Within r2SCAN+rVV10, LaGaBi2 (P6/mmm) is found to have an average energy of a set of vacancies of 1.15 eV.
ilmenite-type CaSnO3 was studied in a hybrid's calculation of manganese's light (HSE06 ΔSCF on r2SCAN+U's structure, scaled to measurement), where its luminescence energy of divalent manganese equals 2.253 eV.
Within derived from the study of a defect (r2SCAN, against HSE06's band edges), and from the study of self-trapping (r2SCAN, with the carrier's self-interaction removed), orthorhombic Sr2GeO4 (Pna21) is found to have a reaction energy for replacement of a hole by a proton of -1.15 eV.
Within r2SCAN, BaAl2Ge2 (Pnma) is found to have a volumetric mass density of 4.64 g/cc, a decomposition energy ΔEd (compound minus competing phases) of -116 meV atom⁻¹, a cohesive energy of 3.89 eV/atom and a DOS at EF of 0.05 per eV per atom.
Within the study of a defect (r2SCAN+rVV10, against HSE06's band edges), a silver dopant on a cadmium site (Ag_Cd) in cubic ordered Hg0.25Cd0.75S (P-43m) is found to have a formation energy of the defect with the Fermi level at mid-gap, under growth conditions that favour it of 0.70 eV.
triclinic ordered Mg0.0625Hg0.4375Zn0.5S (P1) was studied in r2SCANh, where its calculated Eg (with SOC) equals 1.64 eV, its volumetric mass density equals 5.73 g/cc and its decomposition energy ΔEd (compound minus competing phases) equals 47 meV atom⁻¹.
orthorhombic Y2Ni2In (Cmmm) was studied in r2SCAN+rVV10, where its bulk modulus equals 87 GPa.
trigonal Tb5Ge3C (P-31m) (without spin polarization) was studied in r2SCAN (remark: 4f levels left out), where its calculated electronic band gap equals 0.00 eV.
Within r2SCAN, a (110) slab of half-Heusler ScPdSb is found to have a surface energy of 1.32 J m-2.
Sodium in an interstitial position (Na_i) in hexagonal ZnTe (P6422) was studied in the study of a defect (r2SCAN+rVV10, against HSE06's band edges), where its formation energy of the defect with the Fermi level at mid-gap, under growth conditions that favour it equals 1.28 eV and its ΔEf of the interstitial (EF at mid-gap, μ of the pure element) equals -0.12 eV.
Within HSE06, cubic ordered RbMg0.5Zn0.5F3 (Fm-3m) is found to have a calculated electronic band gap of 8.25 eV.
triclinic Y6Bi17TcO36 (P1) was studied in r2SCAN, where its volumetric mass density equals 7.63 g/cc and its cohesive energy equals 4.73 eV/atom.